Hf5Y4N10(20-3) slab (C2/m, monoclinic); r2SCAN; electron work function: 2.50 eV
AlCuSc2(311) slab (Fm-3m, cubic); r2SCAN; electron work function: 3.54 eV
La3YO9 (P-1, triclinic); HSE06; calculated minimum direct band gap: 5.21 eV; calculated band gap in the presence of spin-orbit coupling: 5.09 eV; ρ_calc: 5.92 g/cm^3; energy relative to competing phases: 95 meV/atom
Zn2CuPt (Fm-3m, cubic); r²SCAN+rVV10; ρ_calc: 12.16 g/cm^3; energy relative to competing phases: 19 meV/atom; cohesive energy: 3.78 eV per atom; Fermi-level density of states: 0.28 per eV per atom
Sr4Ta4O13(O2) (Cm); r²SCAN+rVV10, with faces that a learned potential relaxed and DFT didn't; E_f (5 nm NP, from slabs relaxed by MLIP, not DFT): -3.068 eV per atom
TaLaCa2O6 (R3, rhombohedral); r2SCAN; volume: 14.0 Å³/atom
SiAs2 (Pnma, orthorhombic); r2SCAN; volume: 24.5 Å³/atom; vs experiment: SiAs2 (Pa-3): volume 18.21 Å³/atom (diffraction)
Y11AgNb3ReO28 (P1), (111) surface; r2SCAN (remark: may be polar); surface energy per unit area: 1.06 J/m^2